r²SCAN+rVV10 predicts that LiInO2 (I41/amd) (+1.5% biaxial strain in the (001) plane) has a V/N of 10.9 A^3/atom. PBEsol gives CoAg (R-3m) (no spin) a V/N of 13.3 A^3/atom. SCAN predicts that Mn6RuPd (P-6m2) (remark: doubtful: it includes the strain energy of another functional's geometry) has a formation energy per atom of 0.31 eV per atom. PBEsol predicts that antiperovskite PbCa₃O has an a-axis length of 4.805 Å, a D_calc of 5.140 g cm⁻³, a ⟨d_NN⟩ of 2.602 Å, a shortest O–neighbor distance in the first coordination shell of 2.403 Å and a longest O–X distance (X = first-shell neighbor) of 2.403 Å. As measured, it has a = 4.85 Å (single crystal, 295 K, single-crystal X-ray diffraction).